Computed values

BaAlGe in P6_3/mmc by r2SCAN -> K0 48 GPa
Sr3Zn2Ge4 in C2/m by r2SCAN -> Vzz(Zn) 7.52 ×10²¹ V/m², asymmetry parameter η of the Zn EFG tensor 0.23, Zn quadrupolar coupling constant CQ (absolute value) 22.2 MHz, Zn NQR frequency ν_NQR (highest line) 6.59 MHz
Hg3Se2Br2 in C2/m by r2SCAN+rVV10 -> atomic volume 28.9 A^3/atom; vs lab value: volume 28.79 Å³/atom (diffraction)
Rh5Zn2Al in I4/mmm by r2SCAN -> optical dielectric constant (real part, 633 nm) -15, imaginary relative permittivity (2nk) at 633 nm 31